Calculated properties

HSE06@PBE run on InGa5N6 [R3], -0.8% biaxial strain in the (11-20) plane finished: computed band-gap energy = 2.4 eV
HSE06@PBE run on AlB3N2P2 [Pmm2, no. 25] finished: computed band-gap energy = 0.6 eV
PBEsol+D3 run on MgB2Cl8 [P-3m1, no. 164], fixed MgB2Br8 cell finished: computed band-gap energy = 2.7 eV
AM05 run on K2NiF4 [I4/mmm] finished: computed band-gap energy = 0.2 eV
HSE06@PBE run on orthorhombic ZnSiN2 [Pna21], +1.5% uniaxial strain along [010] finished: computed band-gap energy = 4.5 eV
HSEsol run on Ba2TiSnO6 [P4mm, no. 99] finished: computed band-gap energy = 3.7 eV
SCAN run on CoIr2Si6 [I4/mmm, no. 139] finished: computed band-gap energy = 0.0 eV
rSCAN run on ScGaN2 [P4/mmm, no. 123] finished: computed band-gap energy = 0.0 eV
LDA run on TaSbO5 [I4mm, no. 107] finished: computed band-gap energy = 1.9 eV
LDA run on WZ InAs, ε_biax = +3% in the (0001) plane, all other strains zero finished: computed band-gap energy = 0.0 eV [measured: InAs (wurtzite, P63mc): band gap 0.44 eV (nanostructure, 300 K, polarized photocurrent spectroscopy)]
GW (G0W0@LDA) run on zinc blende ZnS finished: computed band-gap energy = 3.4 eV [measured: band gap 3.6 eV (β, 0 K)]
PW91 run on LiCaAlAs2 [Pmmm] finished: computed band-gap energy = 0.0 eV
HSE06 run on strontiofluorite (SrF2) finished: computed band-gap energy = 8.8 eV
vdW-DF-C09 run on 1T-PtSe2 [P-3m1] finished: computed band-gap energy = 0.0 eV [measured: PtSe2 (1T, P-3m1): band gap 0.62 eV (film, bilayer, scanning tunneling spectroscopy)]
GW (G0W0@PBE) run on PbSn2C3 [P3m1, no. 156], -3% strain along the [0001] axis, no transverse cell relaxation finished: computed band-gap energy = 0.4 eV
HSE06 run on InScO3 [C2/m] finished: computed band-gap energy = 4.6 eV
PBEsol run on alarsite (AlAsO4), fixed GaAsO4 cell finished: computed band-gap energy = 4.0 eV
PBEsol run on ZnSnO3 [R32, no. 155], fixed CdSnO3 cell finished: computed band-gap energy = 0.4 eV [measured: unstrained ZnSnO3 (R-3): band gap 3.7 eV (powder, optical absorption)]
HSE06 run on Li2VNbO6 [R-3, no. 148] finished: computed band-gap energy = 2.4 eV
SCAN run on hexagonal diamond Si [P63/mmc] finished: computed band-gap energy = 0.6 eV [measured: optical gap 1.2 eV (4H, single crystal)]
revPBE+D3(BJ) run on Li2PbMgP2O8 [P-3, no. 147] finished: computed band-gap energy = 4.9 eV
WC run on InGaAlP3 [P3m1, no. 156] finished: computed band-gap energy = 0.9 eV
PBE run on BaSrTi2O6 [Amm2, no. 38], ε_biax = +4.5% in the (001) plane, all other strains zero finished: computed band-gap energy = 2.3 eV [measured: Ba0.5Sr0.5TiO3 (alloy, Pm-3m): optical gap 3.2 eV (film, spin-coated at 8000 rpm on Si, annealed at 850 C, Tauc plot from reflectance)]
B3LYP run on Cd2STe [P3m1], +2% biaxial strain in the (0001) plane finished: computed band-gap energy = 1.2 eV
HSE06@PBE run on BaLaBiCl8 [C2, no. 5] finished: computed band-gap energy = 4.5 eV
SCAN run on NaNbO2 [P3m1, no. 156] finished: computed band-gap energy = 0.0 eV
HSEsol run on GaBP2 [R3m, no. 160], -4.5% (0001) biaxial strain finished: computed band-gap energy = 0.2 eV
PBEsol run on Ta2Ti3CN4 [Cm, no. 8] finished: computed band-gap energy = 0.0 eV
PBEsol run on SiGe [Pm], -3% uniaxial strain along [001], other dimensions held (remark: doubtful: the gap is so narrow that the bands may be crossed or inverted) finished: computed band-gap energy = 0.1 eV [measured: Si0.5Ge0.5 (alloy, amorphous): optical gap 1.43 eV (film, hydrogenated a-Si,Ge:H, about 50 at.% Ge, magnetron sputtered, Tauc plot)]
LAK run on Sc2InAl3Mg3O12 [Cm, no. 8] finished: computed band-gap energy = 4.6 eV
HSE06@PBE run on K4InTaCl12 [R-3m, no. 166] finished: computed band-gap energy = 3.2 eV
vdW-DF-C09 run on KCrF3 [I4/mcm, no. 140] finished: computed band-gap energy = 0.0 eV